Computed values

Task: estimate the PW91 result for Li₂BiNbO₆ (space group No. 148).
Answer: calculated energy gap 1.35 eV

Q: What does HSE03 give for O3-NaScO2 (space group R-3m)?
A: The calculated energy gap is 5.56 eV.

Q: What does DFT (PBE) give for Li₂O (space group No. 224)?
A: The calculated energy gap is 2.71 eV.
Experiment gives Li2O (Fm-3m) a band gap of 8.0 eV.

Q: What does AM05 give for RuPtMn2 (space group F-43m) (on the lattice of FePtMn2) (remark: doubtful)?
A: The calculated energy gap is 0.00 eV.

Q: What does HSE06@PBE give for SrC2N2Se2 (space group C2/c) (-3.6% uniaxial strain along [001])?
A: The calculated energy gap is 4.19 eV.

Q: What does DFT (r2SCAN) give for ordered Zr₀.₅Ti₀.₅Si₂ (space group No. 12) ((010) in-plane biaxial strain of +0.5%)?
A: The calculated energy gap is 0.00 eV.

Task: estimate the GW (G0W0 from PBE) result for 3C-GeC ((001) in-plane biaxial strain of +2%).
Answer: calculated energy gap 1.88 eV

Task: estimate the HSEsol result for CuGa₂Al₃O₈ (space group No. 1).
Answer: calculated energy gap 1.68 eV

Q: What does DFT (PBEsol) give for RuCoIr₂Si₈ (space group No. 10)?
A: The calculated energy gap is 0.00 eV.

Task: estimate the GW (G0W0 from PBE) result for CsKMgSe₂ (space group No. 115).
Answer: calculated energy gap 2.93 eV

Task: estimate the LAK result for HgZnSSe (space group No. 160).
Answer: calculated energy gap 0.36 eV

Task: estimate the r2SCAN0 result for half-Heusler ZrCoBi (uniaxial [001] strain of -0.5%).
Answer: calculated energy gap 2.11 eV

Task: estimate the DFT (LDA) result for YF₃ (space group No. 221).
Answer: calculated energy gap 7.16 eV

Task: estimate the GFN1-xTB (tight binding) result for ordered W₀.₅Mo₀.₅Se₂ (space group No. 59) ((010) in-plane biaxial strain of +1%).
Answer: calculated energy gap 1.23 eV
In the lab, W0.5Mo0.5Se2 (monolayer, P63/mmc) shows an optical gap of 1.57 eV (monolayer, 300 K, photoluminescence).

Task: estimate the LAK result for ordered Hf₀.₅Zr₀.₅O₂ (space group No. 166).
Answer: calculated energy gap 4.16 eV

Task: estimate the PBE0 result for anatase TiO2 (space group I41/amd) (-1.2% biaxial strain in the (001) plane).
Answer: calculated energy gap 4.47 eV
As measured, unstrained TiO2 (I41/amd) has a band gap of 3.4 eV.

Task: estimate the DFT (PBE) result for AgAu₃O₂ (space group No. 166).
Answer: calculated energy gap 0.83 eV

Q: What does DFT (PBEsol) give for CaSnPbCl6 (space group P312) (-2.4% biaxial strain in the (0001) plane)?
A: The calculated energy gap is 2.89 eV.

Q: What does DFT (PBEsol) give for CdZnGe₂O₆ (space group No. 146)?
A: The calculated energy gap is 1.96 eV.

Task: estimate the HSE06@PBE result for CdAl2HfO6 (space group P-3m1) (+3% biaxial strain in the (0001) plane).
Answer: calculated energy gap 3.39 eV

Task: estimate the BLYP result for NbPO5 (space group P4/nmm).
Answer: calculated energy gap 3.36 eV

Q: What does PBE0@PBE give for Pb₂CdAs₂ (space group No. 36) (+4.5% shear, axes [100] and [001])?
A: The calculated energy gap is 1.13 eV.

Q: What does hybrid DFT (HSE06) give for AgSbO₃ (space group No. 148) (constrained to the KSbO₃ lattice)?
A: The calculated energy gap is 1.86 eV.
Experiment gives AgSbO3 (R-3) an optical gap of 2.5 eV (at room temperature, by spectroscopic ellipsometry, on a pressed pellet).

Task: estimate the DFT (PBEsol) result for Al3PAs2 (space group I-4m2) (+3.6% uniaxial strain along [001], other dimensions held).
Answer: calculated energy gap 1.32 eV